First-principles data

nickel oxide (space group No. 129), fixed SnO cell by LDA => net magnetic moment μ 0.5 Bohr magnetons per atom
Cu2GaAlO4 (space group No. 164) by SevenNet-l3i5 (machine-learned potential) => lowest zone-centre optic mode frequency (negative when imaginary) 61.01 cm^-1
LiAuCl2 (space group R-3m) by r2SCAN+D3(BJ) => ΔHf -1.0 eV/atom
MnFeNi2P2 (space group Pmn21) by PBE => maximum first-shell bond length around manganese 2.383 Å
GaAlN2 (space group No. 156), -2.25% uniaxial deformation along [0001] by PBE => lattice parameter along the a axis 3.188 Å, lattice parameter c 5.031 Å, crystallographic density Dx 4.678 g/cm3, mean NN distance 1.912 Å, shortest bond length from N to its first coordination sphere 1.891 Å, maximum first-shell bond length around nitrogen 1.965 Å
W2MoReS8 (space group P-6m2) by rev-vdW-DF2 => ΔHf -0.8 eV/atom
InGaSe2 (space group No. 160) by PBE+D3(BJ) => C13 12.00 GPa, C33 35.92 GPa, C44 11.07 GPa
LiNbSe3 (space group No. 12) by SevenNet-l3i5 (machine-learned potential) (remark: doubtful: it relaxed to a cell whose proportions differ from the given one's by over 8%) => bulk modulus B0 22 GPa
HfTi2VS8 (space group No. 47) by PBE => net magnetic moment μ 0.1 Bohr magnetons per atom
PbGe4Se3Te2 (space group R3m), +2.4% biaxial strain in the (0001) plane, other dimensions held by r²SCAN => mean NN distance 2.799 Å, shortest bond length from Ge to its first coordination sphere 2.717 Å, maximum first-shell bond length around germanium 3.306 Å
cubic perovskite cesium magnesium fluoride by PBE => electron band mass 0.44 m₀
lithium cuprate (space group No. 44) by PBE+D3(BJ) => theoretical band gap Eg 0.0 eV
Mg4STe3 (space group No. 115), +1.5% isotropic strain within the (001) plane by PBE => strain along the (001) plane normal -2.287 %
Hf3Zr2TiN6 (space group Cm), -0.5% uniaxial strain along [100] by PBE => lattice parameter along the a axis 13.89 Å, b lattice parameter 3.194 Å, lattice parameter c 6.386 Å, crystallographic density Dx 10.22 g/cm3, mean NN distance 2.219 Å, shortest bond length from Ti to its first coordination sphere 2.199 Å
LiBiSeTe (space group No. 31), +2% uniaxial deformation along [001] by PBEsol => lattice parameter along the a axis 4.423 Å, b lattice parameter 11.53 Å, lattice parameter c 4.257 Å, crystallographic density Dx 6.462 g/cm3, mean NN distance 2.699 Å, shortest bond length from Bi to its first coordination sphere 2.786 Å
KBiSn2O6 (space group No. 38) by PBEsol => average volume per atom 14 A^3/atom
gamma-CuTi-type TiAg by r²SCAN => crystallographic density Dx 7.659 g/cm3, mean NN distance 2.780 Å, lattice parameter along the a axis 3.240 Å, lattice parameter c 6.434 Å, ⟨d⟩ from the Ti site to its 14 NNs 2.983 Å [experiment: a = 2.903 Å]
B2 GaRu (space group No. 221) by PBEsol => average volume per atom 13 A^3/atom [experiment: volume 13.64 Å³/atom (diffraction)]
MgHgS2 (space group No. 115) by PBEsol (remark: without LO-TO splitting) => highest optical phonon frequency at Γ 347 cm^-1
orthorhombic lanthanum dititanate (space group No. 36) by HSEsol => theoretical band gap Eg 4.5 eV [experiment: La2Ti2O7 (monoclinic perovskite, P21): band gap 3.8 eV]
cesium lithium chromate (space group No. 216), +1.5% isotropic strain within the (111) plane by PET-MAD-S 1.6 (machine-learned potential) => strain-induced change in total energy 1.692 meV/atom, average in-plane normal stress (+ tensile, − compressive) 0.993 GPa
ScNbCl8 (space group P2) by PBE (remark: doubtful) => mh* (harmonic average over directions) 2.231 m₀
InGaSe2Te (space group R3m), on the lattice of AsGaSe2Te by PBE+D3(BJ) => density of states within about 0.2 eV of the Fermi energy 0.334 states/eV per atom
Cu3TeS3Cl (space group No. 160), -2.4% biaxial strain in (10-10), no Poisson relaxation by PBE+D3(BJ) => mh* (harmonic average over directions) 0.852 m₀
Zr6C5 (space group No. 12) by PET-OMAD-S (machine-learned potential) => lowest zone-centre optic mode frequency (negative when imaginary) 181.7 cm^-1
Co2CuAl2 (space group No. 160) by EAM (force field) (remark: without LO-TO splitting) => highest optical phonon frequency at Γ 298 cm^-1
Lu2YAlO6 (space group I4/m), on the lattice of Lu2ScAlO6 by PBEsol => electron band mass 0.89 m₀
TiMo (space group Cmmm) by r²SCAN (remark: without LO-TO splitting) => highest optical phonon frequency at Γ 236 cm^-1
zinc-blende aluminum phosphide (space group No. 216) by LDA => energy difference ΔE with respect to the wurtzite phase -3.78 meV/atom
NaSbTe2 (space group No. 166) by PBE (remark: doubtful: it includes the strain energy of another functional's geometry) => energy relative to the P3m1 phase -112.5 meV/atom
wurtzite AlN (space group P63mc), -0.75% biaxial strain in the (0001) plane by r2SCAN+D3(BJ) => average volume per atom 10 A^3/atom [experiment: unstrained AlN (P63mc): volume 10.43 Å³/atom (diffraction)]
YCl, sheet, +2.4% biaxial strain in its plane by PBEsol => mean NN distance 2.754 Å, thickness d from the bottommost to the topmost atom 6.214 Å, shortest bond length from Cl to its first coordination sphere 2.754 Å, maximum first-shell bond length around chlorine 2.754 Å